When IrNi₃GeSi₃ [Pm] is calculated with PET-OMat-S (machine-learned potential) (remark: without LO-TO splitting), the top zone-centre optical mode is 404 cm-1. We ran revPBE on a two-dimensional crystal of NbO₂ and found that its density of states N(E) averaged over approximately EF ± 0.2 eV is 0.785 states/eV per atom. When ordered Hf₀.₂₅Ti₀.₇₅O₂ [C2/m] is calculated with HSEsol, the calculated Eg^dir is 3.356 eV. We ran PBE on Mn₂Fe₅ [R-3m] (+4.5% strain along [0001], no Poisson relaxation) (remark: doubtful) and found that its density of states N(E) averaged over approximately EF ± 0.2 eV is 1.873 states/eV per atom, its total energy per atom referenced to zero strain is 34.02 meV atom⁻¹ and its uniaxial stress (tension positive) is 21.79 GPa. When ordered Hg₀.₅Zn₀.₅S [P6₃mc] is calculated with PET-OMAD-S (machine-learned potential), the frequency of the lowest Γ-point optical mode (negative values denote imaginary frequencies) is 26.08 cm-1. We ran LAK on ordered Ta₀.₅Nb₀.₅Mo [Pmmm] and found that its heat of formation is -0.08 eV atom⁻¹. When a two-dimensional crystal of RuNiBr₆ is calculated with PBE, the largest atomic spin magnetic moment is 0.000 μB. When a sheet of MoReS4 is calculated with PBE+SOC, the WF is 4.52 eV. When LaLuO3 [P3m1] (+1.5% biaxial strain in the (0001) plane, other dimensions held) is calculated with PBE, the average nearest-neighbour interatomic distance is 2.348 Å, the shortest O nearest-neighbour distance is 2.180 Å and the longest O–neighbour distance in the first coordination sphere is 3.169 Å. When HfTiO4 [Pmmm] (-3.6% uniaxial strain along [100]) is calculated with r²SCAN, the volume is 11.3 Å³ per atom. When BaSrPbSnO6 [P3m1] is calculated with HSE06, the calculated energy band gap is 3.06 eV. We ran PBE+D3(BJ) on InBP₂ [P-3m1] and found that its volume is 17.5 Å³ per atom. As measured, RbSbF6 (R-3) has a = 7.67 Å (single crystal, single-crystal X-ray diffraction). We ran r²SCAN on RbSbF₆ [R-3] and found that its D_calc is 4.136 g/cc, its average nearest-neighbour interatomic distance is 2.028 Å, its a is 7.616 Å, its c lattice constant is 7.703 Å and its average of the 6 shortest interatomic distances from the Sb site is 1.896 Å. When ordered Sn₀.₂₅Si₀.₇₅C [P-43m] (ε_[111] = +0.8%, uniaxial) is calculated with r²SCAN, the conduction-band effective mass is 0.50 m_0. We ran PBEsol on Mg3Zn5Te8 [Pmm2] (Pmm2 order with 58% unlike pairs) and found that its total energy with respect to the Pmm2 configuration with 54% unlike-atom pairs is -2.262 meV atom⁻¹. We ran MACE-MPA-0+D3(BJ) (machine-learned potential) on cuprite-type Ag₂O (biaxial ε∥ = -0.8%, (001) plane) and found that its total energy per atom referenced to zero strain is 0.042 meV atom⁻¹ and its average of the two in-plane principal stresses (tension taken as positive) is -0.050 GPa. When WTeCrO₉ [P3m1] is calculated with PBE (remark: doubtful), the average nearest-neighbour interatomic distance is 1.840 Å. Measurements on Rh (Fm-3m) find a shear modulus of 147 GPa (fcc, 298 K, annealed), a Young's modulus of 378.93 GPa (A1), a C11 of 413 GPa (single crystal) and a C12 of 193.5 GPa (single crystal, 300 K). We ran PBE on Rh [Fm-3m] and found that its density of states N(E) averaged over approximately EF ± 0.2 eV is 1.363 states/eV per atom, its ⟨vF⟩ is 5.887 10⁵ m/s, its GH is 154.0 GPa, its Young's modulus E in the Hill approximation is 385.3 GPa, its elastic constant C11 is 412.9 GPa and its elastic constant C12 is 181.2 GPa. We ran PBE+D3(BJ) on Zn2PBr [P3m1] and found that its volume is 23.5 Å³ per atom. We ran r²SCAN on InNbO₄ [Cmmm] and found that its D_calc is 6.086 g/cc, its average nearest-neighbour interatomic distance is 2.005 Å, its a is 6.753 Å, its unit-cell parameter b is 6.974 Å, its c lattice constant is 3.148 Å and its average of the 6 shortest interatomic distances from the Nb site is 1.999 Å. When TiTaC₂ [R-3m] (applied [11-20]–[0001] shear of +1.8%) is calculated with PBEsol, the average nearest-neighbour interatomic distance is 2.163 Å, the shortest Ti nearest-neighbour distance is 2.155 Å and the longest Ti–neighbour distance in the first coordination sphere is 2.193 Å. In experiments on unstrained CuRh2Se4 (Fd-3m), the band gap is 0 eV (a metal, no gap). We ran PBEsol on CuRh2Se4 [Fd-3m] (+1.6% biaxial strain in the (001) plane, other dimensions held) and found that its calculated energy band gap is 0.00 eV. When a two-dimensional crystal of BiSbSe₃ is calculated with PBEsol, the E_vac − E_CBM is 5.02 eV. When RhCo [P3m1] (biaxial ε∥ = +1.2%, (0001) plane) is calculated with PBEsol, the magnetic moment is 0.85 μB per atom.